Computed values

Calculations on TaNb$_2$Al$_{12}$ (No. 8) with r2SCAN yield a V/N of 16.7 Å³/atom.
Calculations on SnGe$_2$SiO$_8$ (No. 65) with MACE-MPA-0 (machine-learned potential) yield a V/N of 9.9 Å³/atom.
With PBEsol, we obtain for VFe$_2$Pt$_2$ (No. 12) (remark: doubtful) a V/N of 13.1 Å³/atom.
Calculations on In$_8$As$_3$Sb$_5$ (No. 21) (-1.6% uniaxial strain along [100]) with r2SCAN yield a V/N of 25.6 Å³/atom.
Calculations on Li2CdSiTe4 (I-42m) (-1.5% uniaxial strain along [001]) with PBEsol+D3 yield a V/N of 29.0 Å³/atom.
Calculations on W$_5$Ta (No. 123) (-2% biaxial strain in the (001) plane) with PBEsol yield a V/N of 15.6 Å³/atom.
Calculations on lanthanum trifluoride (LaF$_3$) (No. 194) with HSE06 yield a V/N of 13.7 Å³/atom. In the lab, LaF3 (P63/mmc) shows a volume of 13.70 Å³/atom (diffraction).
Calculations on Sr$_3$RuFe$_2$O$_9$ (No. 164) (-0.5% biaxial strain in the (11-20) plane) with PBEsol yield a V/N of 11.3 Å³/atom.
Calculations on Ir$_4$Au$_5$ (No. 139) with PBEsol yield a V/N of 15.9 Å³/atom.
With r2SCAN, we obtain for ZnMg$_4$Se$_2$Te$_3$ (No. 12) a V/N of 24.1 Å³/atom.
With r2SCAN, we obtain for Hf$_3$ZrO$_8$ (No. 115) a V/N of 11.0 Å³/atom.
Calculations on calcium molybdate (CaMoO$_4$) (No. 125) with HSE06 yield a V/N of 13.0 Å³/atom. Experiment gives CaMoO4 (I41/a) a volume of 12.98 Å³/atom (diffraction).
Calculations on SrNiPdSi (No. 187) with PBEsol yield a V/N of 19.4 Å³/atom.
With r2SCAN, we obtain for ReSnTeS$_2$Se (No. 8) (+1.5% biaxial strain in the (010) plane) a V/N of 25.5 Å³/atom.
With r2SCAN, we obtain for CuAl$_2$PSe$_2$ (No. 119) a V/N of 21.2 Å³/atom.
With rigid-ion Morse (force field), we obtain for Ba$_5$SrTi$_4$O$_{14}$ (No. 38) (-0.5% uniaxial strain along [001]) a V/N of 14.1 Å³/atom.
With PBEsol, we obtain for Sc$_3$PtNi$_2$ (No. 123) a V/N of 15.9 Å³/atom.
Calculations on SrTiH4 (R-3m) (at 2 GPa) with HSE06 yield a V/N of 10.3 Å³/atom.
Calculations on Mn3Cr5 (Im-3m) with r2SCAN yield a V/N of 11.1 Å³/atom.
With PET-OMat-S (machine-learned potential), we obtain for Ru4FeAl3 (P4/mmm) a V/N of 13.3 Å³/atom.
Calculations on SrAg$_3$Al$_2$ (No. 191) (+1.5% uniaxial strain along [0001]) with r2SCAN+rVV10 yield a V/N of 20.5 Å³/atom.
Calculations on LaIrFeB$_2$ (No. 119) with MACE-MPA-0 (machine-learned potential) yield a V/N of 14.7 Å³/atom.
With r2SCAN+D3(BJ), we obtain for Ta$_2$HfS$_2$Se$_4$ (No. 156) (at 3 GPa) a V/N of 21.3 Å³/atom.
With r2SCAN+D3(BJ), we obtain for Ga$_2$IBr (No. 12) (-0.8% biaxial strain in the (001) plane) a V/N of 34.0 Å³/atom.